- BiO(IO3) in P21/c: r2SCAN+rVV10 computed lowest direct bandgap 3.12 eV, computed electronic band gap E_g with SOC included 2.62 eV [expt.: BiO(IO3) (orthorhombic, Pca21): optical gap 3.13 eV (powder, indirect, Tauc plot, UV-vis diffuse reflectance)]
- AgBr6Cs2P in Fm-3m: DFT-HSE06 computed lowest direct bandgap 2.29 eV
- N2SiSr in P21/c: DFT-HSE06 computed lowest direct bandgap 4.20 eV [expt.: band gap 4.2 eV (powder, diffuse reflectance)]
- N2O6Zn in R-3: r2SCAN+rVV10 computed lowest direct bandgap 3.66 eV
- Ba2O6PbW in R-3: DFT-HSE06 computed lowest direct bandgap 3.09 eV, ρ_calc 7.85 g/cm^3, decomposition energy (negative if stable) 68 meV atom⁻¹
- NaSi3BO8 in P-1: DFT-HSE06 computed lowest direct bandgap 7.39 eV
- F6O11Tc4 in P-1: DFT-HSE06 computed lowest direct bandgap 3.14 eV
- BrCrS4Sb2 in C2/m: DFT-HSE06 computed lowest direct bandgap 1.66 eV
- Zn2GeSe4 in P-42m: DFT-HSE06 computed lowest direct bandgap 1.69 eV
- Al3AsS6 in R3: DFT-r2SCAN computed lowest direct bandgap 1.99 eV
- BiMoO4(IO3) in P3: vdW-DF-cx computed lowest direct bandgap 3.20 eV
- CsAgZrSe3 in Cmcm: DFT-HSE06 computed lowest direct bandgap 1.07 eV
- BaVO3F in Pnma: DFT-HSE06 computed lowest direct bandgap 4.48 eV
- LaO6SiTa in P312: DFT-HSE06 computed lowest direct bandgap 5.30 eV
- LaO9Pa3 in P3m1: DFT-HSE06 computed lowest direct bandgap 4.16 eV
- K3O14V5 in P31m: DFT-HSE06 computed lowest direct bandgap 3.66 eV
- B2ClK3O10Si3 in P1: DFT-HSE06 computed lowest direct bandgap 6.68 eV
- Al7LiN10Si2 in P21: DFT-r2SCAN computed lowest direct bandgap 4.81 eV
- Ba2Nb3O10Tl in P4/mmm: DFT-r2SCAN computed lowest direct bandgap 2.33 eV
- HHfNbS4 in P3m1: DFT-HSE06 computed lowest direct bandgap 2.15 eV
- BeH4KLi in P63: DFT-HSE06 computed lowest direct bandgap 6.53 eV
- LaPaO4 in R-3m: DFT-HSE06 computed lowest direct bandgap 5.20 eV
- Ge2Se3Sr in Cm: r2SCAN+rVV10 computed lowest direct bandgap 1.16 eV
- ZnGeSe2 in P3m1: DFT-HSE06 computed lowest direct bandgap 1.87 eV
- TlCaI3 in Cmcm: DFT-HSE06 computed lowest direct bandgap 4.23 eV
- O6P4S4 in R3c: DFT-HSE06 computed lowest direct bandgap 5.68 eV
- BaNaP in P-62m: DFT-HSE06 computed lowest direct bandgap 1.56 eV
- KLuS2 in R-3m: DFT-HSE06 computed lowest direct bandgap 4.25 eV
- NbVS6 in P-1: DFT-HSE06 computed lowest direct bandgap 1.45 eV
- KBO2 in R-3c: DFT-r2SCAN computed lowest direct bandgap 4.80 eV
- MgN4Sr2W in I-4: DFT-HSE06 computed lowest direct bandgap 3.78 eV
- Li2MgSe4Si in I-4: DFT-HSE06 computed lowest direct bandgap 3.88 eV